Calculated properties

thermal ALD of CuAl2 on Al-terminated θ-CuAl2(001) from Cu(dmap)2, then AlI3, then H2, doses: 10 Pa for 2 s then 100 Pa for 10 s then 100 Pa for 10 s, with 5 s purges, dmap: 1-dimethylamino-2-propoxide by a mean-field microkinetic model on rev-vdW-DF2 (worse than guessing on published processes) (remark: this model missed its lab check; the precursor already loosens a ligand as it lands; the model has no sink for the precursor's carbon, so any that stays limits growth; saturation is unsure, as dense layers rebuild the surface; no growth of CuAl2, with solid C favoured; that may be false, as this functional puts deposition too far uphill; not yet steady) => net number of Al atoms deposited per unit area per cycle at 200 °C 0.00 atoms/nm², net number of Cu atoms deposited per unit area per cycle at 200 °C 0.037 atoms/nm²
a shorted capacitor of tetragonal (P4mm) PbTiO3 (001) between RuO2-ended SrRuO3(001) electrodes, 17 cation planes thick, ending in PbO, cubic perovskite SrRuO3 strained to fit the film, abrupt single-domain model, with Ba in place of all the outermost cations at its top interface, polarized toward the top interface by PBEsol on r²SCAN+rVV10 geometries (remark: not checked against measurements; carriers spilled into the film in r2SCAN+rVV10, so barriers and fields reflect a pinned band edge, not the interface) => E_z in the film (+z along the out-of-plane polarization) -3.6 MV/cm
Σ9 (114)[1-10] symmetric tilt grain boundary in rock-salt TiN by GGA-PBEsol (remark: not checked against measurements) => excess energy of the grain boundary per unit area 2.729 J/m2
ordered Hf0.5Zr0.5O2 (space group P21), point defect C_Zr, ordered phase of the alloy by DD-RSH-CAM => charge-state transition level (0/−2) referenced to the VBM 5.03 eV, charge-state transition level (0/−2) under the CBM 1.71 eV
cleavage of adsorbed Ta(CH3O)2N into adsorbed Ta(CH3O)2 and one N adatom on the N-terminated (10-11) face of epsilon-TaN by RPBE//rev-vdW-DF2 => transition-state energy relative to the adsorbed reactant 1.36 eV
isolated neutral H–Cr atom pair, lowest electronic state found, relative to the separated-atom limit by scalar-relativistic Hartree-Fock (remark: not checked against measurements) => energy relative to the separated atoms at R = 0.25 Å 389.5 eV, energy relative to the separated atoms at R = 0.3 Å 262.6 eV, energy relative to the separated atoms at R = 0.35 Å 181.1 eV, energy relative to the separated atoms at R = 0.4 Å 127.5 eV, energy relative to the separated atoms at R = 0.45 Å 91.66 eV, energy relative to the separated atoms at R = 0.5 Å 67.28 eV
clean molybdenum (110) surface, inhibitor layer of ethanol (bound by EtOH → C2H5O* + ½ H2), A = 1.54 nm², θ = 0.7 molecules nm⁻² by r²SCAN+rVV10 => vdW surface coverage fraction 0.12, largest opening diameter 10.2 Å, average adsorbate height above the surface (to the top atom of each molecule) 4.5 Å
adsorbate-free Ir(111), O atom (in CO; bonded to C; one of 2 alike) of the adsorbed product of the step W(CO)5* → W(CO)4* + CO* (earlier: W(CO)6 dissociates at its bond to CO), coverage 0.98 × 10¹⁴ cm⁻² by PBEsol ΔSCF on r²SCAN+rVV10 geometries (remark: its lab check passed, but had no case like this; the product may have lower forms) => O 1s core-level binding energy (CLBE, Fermi-level reference, aligned to one measured peak) 532.12 eV
wurtzite GaN (space group P63mc), Fe on Ga's site next to a vacancy of N, charge 0, spin 2, about Cs symmetry, nucleus: N with 3 Ga at 1.91 to 1.94 Å and 1 Fe at 2.02 Å, 2.02 Å from the atom with the most spin, mean of 2 alike by HSE => isotropic ¹⁴N hfcc 2.87 MHz, ¹⁴N anisotropic hyperfine constant b (A∥ = a + 2b) 0.54 MHz, ¹⁴N nuclear quadrupole coupling constant -0.93 MHz, asymmetry parameter of the electric-field-gradient (EFG) tensor 0.05, spin density integrated over the atom's Voronoi cell 0.061 electrons, PAW-sphere s spin population of the atom 0.004 electrons
gas-phase reaction Al(C2H5)2Cl → Al(C2H5)(CH2)Cl + CH3 by CCSD(T)//PBE0-D3(BJ) (remark: not checked against measurements) => molar enthalpy of reaction at 298 K 339.7 kJ mol⁻¹
amorphous In-Ga-Zn oxide (In:Ga:Zn = 1:3:6), O atom (bonded to 1 Ga and 2 Zn at 1.80 to 1.96 Å), defect-free, quenched sample 3 by LAK on r²SCAN geometries (remark: such values missed their lab check; a learned potential made the glass) => ¹⁷O quadrupole coupling constant (C_Q) 3.80 MHz
gaseous InCl2(NH2), name: amidodichloroindium by PBE0-D3(BJ)//ωB97X-D3(BJ) (remark: not checked against measurements) => ionisation energy (vertical) 10.03 eV, adiabatic ionization potential 9.26 eV, electron affinity (vertical) 0.61 eV, adiabatic electron affinity (AEA) 1.77 eV, negative-ion vertical detachment energy 2.97 eV
Al(CH3CH(CH2)CH3)Cl adsorbed on Al-terminated γ-TiAl(110) by rev-vdW-DF2 => net atoms-in-molecules (AIM) charge of the adsorbate -0.61 e, work function shift on adsorption at 1 adsorbate per 1.37 nm² 0.10 eV, wavenumber of the stiffest harmonic adsorbate mode 2993 1/cm
alpha-quartz SiO2 (space group P3221), C on O's site, net spin 1 μB at charge +1 and 2 μB at charge 0, in a metastable form at charge +1 by HSE (remark: one charge is never the lowest (negative U); such values missed their lab check) => lattice relaxation energy in charge state +1, starting from the relaxed structure of charge state 0 1.08 eV, Huang–Rhys S of the final charge state +1 after a vertical transition at the geometry of charge state 0 24, effective phonon frequency ħΩ for charge state +1 in the +1/0 configuration coordinate diagram 36 meV, lattice relaxation energy in charge state 0, starting from the relaxed structure of charge state +1 1.26 eV, Huang–Rhys S of the final charge state 0 after a vertical transition at the geometry of charge state +1 25, effective phonon frequency ħΩ for charge state 0 in the +1/0 configuration coordinate diagram 41 meV
4H-silicon carbide, point defect In_C, polytype 4H, C h-site, defect charge +1, spin 2S = 2, no carrier-phonon scattering, N_def = 1×10²⁰ cm⁻³ by PBEsol (partly with r²SCAN force constants) + T-matrix and Boltzmann transport (remark: the same calculation in r2SCAN missed its lab check on dopants that give free carriers; the defect's scattering is probably a little low; leaves out scattering by the defect's spin or reorientation; from a small supercell, whose images affect the defect strongly; sensitive to a small gap between the defect's levels) => ⟨τ_ph-def⁻¹⟩ at 2 THz (IFC perturbation only) 0.82 ns⁻¹, ⟨τ_ph-def⁻¹⟩ at 3 THz (IFC perturbation only) 4.8 ns⁻¹, ⟨τ_ph-def⁻¹⟩ at 4 THz (IFC perturbation only) 22 ns⁻¹, ⟨τ_ph-def⁻¹⟩ at 6 THz (IFC perturbation only) 290 ns⁻¹, ⟨τ_ph-def⁻¹⟩ at 8 THz (IFC perturbation only) 190 ns⁻¹, ⟨τ_ph-def⁻¹⟩ at 12 THz (IFC perturbation only) 140 ns⁻¹
gas-phase dissociation PMe2(NHMe) → PMe2 + NHMe by CCSD(T)//ωB97X-D3(BJ) (remark: not checked against measurements) => bond dissociation energy D_0 3.22 eV
β-Ga2O3 (C2/m) with Cl on 5.56% of the O sites (3.2×10²¹ cm⁻³), periodic array of neutral dopants, site beside 3 Ga (1 of them tetrahedral), at the undoped r2SCAN lattice, no spin-orbit coupling by LAK on r²SCAN geometries (remark: the same calculation in HSE06 missed its lab check) => computed Δ(E_C − E_V) of the pristine host with the same density n of jellium-compensated electrons -0.023 eV, optical bandgap increase of the undoped host with as many excess electrons in a homogeneous neutralizing background 1.880 eV, optical effective mass of the undoped host with the same number of electrons added in a jellium background 0.585 m₀, bare plasma energy of the jellium-doped host at the same electron density 2.73 eV
H-covered InP(110) at a coverage of 12.2 H atoms/nm², starting from the clean surface, reaction 1/2 H2(g) → H(surface), cell area 1.47 nm² by (RPA+rSE)@PBEsol//r²SCAN+rVV10 (remark: r2SCAN+rVV10 missed its lab check on metals; a rebuilt layer, which a real surface needn't reach) => mean differential reaction energy over the range from zero to this coverage 0.01 eV
P at the (11-23)[1-100] symmetric tilt grain boundary in hcp Ru, one solute atom per 0.83 nm² by RPBE (remark: only its sign in r2SCAN was checked against measurements) => Rice-Wang embrittlement energy per solute atom, signed negative for embrittlers and positive for cohesion enhancers, solute not redistributed after cleavage -1.46 eV
GaAs (gallium arsenide) (space group F-43m), C_As at the (110) APB, after a lateral shift from the ideal structure, charge state -1 by r²SCAN (VASP) => Q_Bader(C), site nearest the fault plane -1.1 e, distance from C on the site closest to the fault plane to its nearest As neighbor 2.047 Å, off-center displacement of C at the site closest to the fault plane 0.06 Å, Bader charge on C in the bulk-like region far from the fault -1.3 e, distance from C to its nearest Ga neighbor in the bulk-like region far from the fault 2.050 Å, off-center displacement of C far from the fault 0.01 Å
clean Si0.5Ge0.5(100)-p(2×2) surface with buckled dimers, one impact of a neutral 25 eV Ar atom, incident along the normal, aimed at a point 0.1 Å from the highest atom, which is Ge, on a line that passes 0.09 Å from Ge at the top and 1.84 Å from Ge 1.7 Å below the top, slab at 0 K, at the moment of the greatest force on the projectile by r²SCAN molecular dynamics (remark: one trajectory, not a mean) => F_net on the projectile 56.7 eV/Å, projectile–nearest Ge distance 1.49 Å, projectile depth below the topmost host atom (negative if above) -1.34 Å, projectile KE 4.02 eV
individual H2 molecule on an unsupported graphene monolayer containing a single-ring six-vacancy cluster with 6 O_C substitutions on its rim by RPBE-D3(0) on r²SCAN+rVV10 geometries (remark: r2SCAN+rVV10 missed its lab check on the few such cases measured) => physisorption energy E_phys (negative if exothermic) -0.075 eV
8-formula-unit anatase TiO2 supercell with 1 Si substituted for Ti, film with 0% equibiaxial strain in the (001) plane, P-42m symmetry, ideal anatase axes ordered a ≤ b, monodomain, cell fully clamped, 0 K by GGA-PBEsol (remark: the same calculation in r2SCAN+rVV10 missed its lab check) => out-of-plane dielectric constant between fields of ±1 MV/cm 25.2, out-of-plane polarization change ΔP_⊥ under an applied field of 1 MV/cm 2.14 μC/cm², capacitive energy density at 1 MV/cm (E ⊥ film plane) 1.06 J/cm³
doubly H-occupied O vacancy in amorphous indium gallium zinc oxide (In:Ga:Zn = 1:2:1), per-site values, averaged by HISS (remark: a learned potential made the glass; not checked against measurements) => energy of reaction per H for incorporation of H from H2 gas into the vacancy, q = 0 before and 0 after filling, E_F at CBM (negative = exothermic) 0.04 eV, energy of reaction per H for incorporation of H from H2 gas into the vacancy, q = +2 before and 0 after filling, E_F at CBM (negative = exothermic) -0.53 eV
gas-phase reaction MoCl4 → MoCl3 + Cl by ωB97M(2)//PBE0-D3(BJ) => ΔH_diss(298 K) of the bond 331.5 kJ mol⁻¹
Si adatom on (10-11)-oriented R-3m CaSi2 with a mixed Ca/Si top layer, unreconstructed, termination with the lowest surface energy by RPBE (remark: not checked against measurements; uses lower magnetic states in which it wasn't relaxed; this ideal face wouldn't be stable in equilibrium) => effective formation energy at 300 °C relative to the stoichiometric bulk crystal -0.45 eV
clean Si(100) surface with the p(2×2) buckled-dimer reconstruction, one impact of a neutral 50 eV Ar atom, incident at 55° from the normal, on a line that passes 0.80 Å from Si at the top and 1.31 Å from Si 1.4 Å below the top, slab at 0 K by r²SCAN molecular dynamics (remark: not checked against measurements; one trajectory, not a mean) => final kinetic energy of the scattered Ar atom 21.93 eV, Ar energy retention on reflection 43.9 %, exit angle of the scattered Ar from the surface normal 62 °, total scattering angle of reflected Ar with respect to the incident beam direction 67 °
dissociation of adsorbed CH3CH(CH3)C(CH3)CH3 into adsorbed CH3C(CH3)C(CH3)CH3 and adsorbed H on the Ru/Si-terminated (110) surface of CsCl-type RuSi by rev-vdW-DF2 (remark: this method missed its lab check) => transition-state energy relative to the adsorbed reactant 0.32 eV
ionizing electron–Zr(NH2) collision yielding NH2⁺ + Zr + 2e in the gas phase by ωB97M-V//ωB97X-D3(BJ) (remark: not checked against measurements; a ground state's spin is unsure; an atom's spin-orbit lowering may be too small) => 0 K thermochemical limit for the reaction 15.07 eV
BaIrIn2 (space group Cmcm), cell edges ordered a < c < b by r²SCAN => cell parameter a 4.470 Å, lattice constant b 11.672 Å, unit cell dimension c 8.072 Å [expt.: a = 4.433, b = 11.513, c = 8.06 Å (diffraction, on the paper's own axes)]
adsorbate-free W(110), O atom (bonded to C, and to 3 W of the surface) of intact adsorbed acetone, coverage 0.88 × 10¹⁴ cm⁻² by RPBE ΔSCF on r²SCAN+rVV10 geometries (remark: not checked against measurements) => core-level O 1s binding-energy shift (relative to O bonded to C in gaseous acetone, after adding the adsorbate-free surface's work function) -1.19 eV
gas-phase reaction Ge(NMe2)2 → Ge(NMe2) + NMe2 by a collision-limit estimate on ωB97M-V//PBE0-D3(BJ) (remark: not checked against measurements) => upper-limit estimate of log10(k_∞ / s⁻¹) at T = 200 °C -11.5, upper-limit estimate of log10(k_∞ / s⁻¹) at T = 300 °C -6.1, upper-limit estimate of log10(k_∞ / s⁻¹) at T = 400 °C -2.3